AM05 run on Sc3Mn3Sn2 (space group #187) finished: atomic volume = 18 Å3/atom
GFN1-xTB (tight binding) run on In3Al4P3As4 (space group #160) finished: atomic volume = 24 Å3/atom
GGA-PBEsol run on In2GaAl2P5 (space group #8), biaxial ε_∥ = +2.25%, (100) plane finished: atomic volume = 23 Å3/atom
GGA-PBEsol run on HgTaO3 (space group #221) finished: atomic volume = 13 Å3/atom
GGA-PBEsol run on Ba2ZrSnO6 (space group P4/mmm), -1.5% uniaxial strain along [001] finished: atomic volume = 14 Å3/atom
GGA-PBE run on Pr11Mn4Hg9 (space group #65) finished: atomic volume = 27 Å3/atom
GGA-PBEsol run on CdCoSeTe (space group Cm) finished: atomic volume = 26 Å3/atom
GGA-PBE run on Sc2YAlN4 (space group #12) finished: atomic volume = 12 Å3/atom
GGA-PBE run on ZrMoSi4 (space group #67) finished: atomic volume = 15 Å3/atom
GGA-PBE run on fcc Ta finished: atomic volume = 19 Å3/atom [experiment: Ta (P-421m): volume = 18.34 Å³/atom (diffraction)]
GGA-PBE run on CdMgS2 (space group #156) finished: atomic volume = 25 Å3/atom
GGA-PBEsol run on HfTaTiVSi8 (space group #8), ε_[010] = +1%, uniaxial finished: atomic volume = 14 Å3/atom
PET-OMat-S (machine-learned potential) run on HfZr3O8 (space group Amm2) finished: atomic volume = 11 Å3/atom
MACE-MPA-0 (machine-learned potential) run on Sn2Ge3SiN8 (space group #12) finished: atomic volume = 11 Å3/atom
GGA-PBE run on YInGa2O6 (space group R3), +2% biaxial strain in the (10-10) plane finished: atomic volume = 12 Å3/atom
rev-vdW-DF2 run on Ge2Al2Se5 (space group #164) finished: atomic volume = 22 Å3/atom